Computed values

According to DFT-LDA, Zn$_{3}$N$_{2}$ (zinc nitride) (space group #164) has a V/N of 10.4 Å3/atom.

At the MACE-MPA-0 (machine-learned potential) level, Na2ScTiO4 (space group P2/m) shows a V/N of 11.5 Å3/atom.

According to DFT-LDA, Cu4 Ti3 (space group #139) ((001) biaxial strain, ε = +2.4%) has an average DOS within approximately ±0.2 eV of the Fermi level of 0.614 states/eV per atom, a spin polarization near the Fermi level of 1.18 % and a max. atomic spin moment m$_{s}$ of 0.169 μ_B. As measured, unstrained Cu4 Ti3 (I4/mmm) has an ordered moment of 0.17 μB (single crystal, for Ti, 5 K, single-crystal neutron diffraction).

At the EAM (force field) level, Au2 Fe4 Pt1 (space group #65) shows a V/N of 13.2 Å3/atom.

At the HSE06 hybrid DFT level, Mg1 O4 Sr1 (space group #5) shows a computed minimum direct band gap of 5.373 eV, a directional harmonic mean hole mass ⟨1/m$_{h}$*⟩⁻¹ of 1.847 mₑ and a median of the optical transition energies of 12.43 eV.

According to HSE06 hybrid DFT, Al2 As5 In6 P3 (space group #160) has a computed minimum direct band gap of 1.000 eV.

At the vdW-DF-cx level, Pt4 Sc5 Sn1 (space group #123) (uniaxially strained by +2.4% along [100]) shows a computed band gap of 0.00 eV.

At the PET-OMat-S (machine-learned potential) level, Sn4ZnSe5 (space group I4) shows a V/N of 26.8 Å3/atom.

At the r2SCAN+D3(BJ) level, S3 Se2 Te1 Zr3 (space group #156) ((0001) biaxial strain, ε = -1.6%) shows an ε$_{zz}$ (z normal to the (0001) plane) of 0.822 %.

At the r2SCAN meta-GGA level, Ba3RhC3N3 (space group P63/m) (-0.8% uniaxial strain along [11-20]) shows a conduction-band effective mass of 0.72 mₑ.

At the WC level, YGaCu2O2Se2 (space group P4mm) (remark: doubtful: it includes the strain energy of another functional's geometry) shows a formation energy from the elements of -1.32 eV per atom.

At the r2SCAN meta-GGA level, As2 Pb2 Sr1 (space group #164) shows a formation energy from the elements of -0.51 eV per atom.

At the optB86b-vdW level, Cd1 Pb2 S2 Se1 (space group #44) shows a directional harmonic mean hole mass ⟨1/m$_{h}$*⟩⁻¹ of 0.235 mₑ.

According to r2SCAN+D4, Al1 Ga2 N2 P1 (space group #44) has a formation energy from the elements of -0.69 eV per atom.

At the DFT (PBEsol) level, Zn2AlPN4 (space group I-4) shows a conduction-band effective mass of 0.35 mₑ.

At the DFT (PBEsol) level, Cu1 K5 P2 (space group #166) shows a C$_{33}$ of 55.70 GPa, a C$_{44}$ of 3.81 GPa, an isotropic Poisson ratio (VRH) of 0.323, a polycrystalline longitudinal sound velocity of 3.733 km/s, a polycrystalline transverse sound velocity of 1.911 km/s and a θ$_{D}$^el of 209.0 K.